Calculated properties

VGe2 (P6222, #180), -2% (0001) biaxial strain
functional: r2SCAN
mean atomic volume: 13.9 Å3/atom

Pt3Al (Pm-3m), +1.6% biaxial strain in the (110) plane
functional: MEAM (force field)
mean atomic volume: 14.7 Å3/atom

CuAu-ordered CuAlS2
functional: LDA
mean atomic volume: 17.6 Å3/atom
experimental value: CuAlS2 (I-42d): volume 18.57 Å³/atom (diffraction)

BaAg2ZnSb (Imm2, #44)
functional: PET-MAD-S 1.6 (machine-learned potential)
mean atomic volume: 25.0 Å3/atom

ordered Ni3Si0.5Ge0.5 (R-3m, #166), +1% uniaxial deformation along [0001]
functional: PBEsol
mean atomic volume: 10.7 Å3/atom

MoW3Se7Te (P3m1, #156)
functional: HSE06+D3(BJ)
mean atomic volume: 19.4 Å3/atom

HfRhIn5 (P4/mmm, #123)
functional: r2SCAN
mean atomic volume: 21.6 Å3/atom

ZnLuAlSe4 (I-4, #82), at 4 GPa
functional: PET-OMAD-S (machine-learned potential)
mean atomic volume: 21.5 Å3/atom

Al3B5N8 (P-6m2, #187), at 4 GPa
functional: MACE-MPA-0+D3(BJ) (machine-learned potential)
mean atomic volume: 10.1 Å3/atom

Ti4InPbN2 (P-6m2, #187), -3.6% (0001) biaxial strain
functional: PBEsol
mean atomic volume: 14.0 Å3/atom

Ru8Ni (I4/mmm, #139)
functional: PBEsol
mean atomic volume: 13.1 Å3/atom

TaRu4NiAl2 (R-3m, #166)
functional: r2SCAN+rVV10
mean atomic volume: 13.5 Å3/atom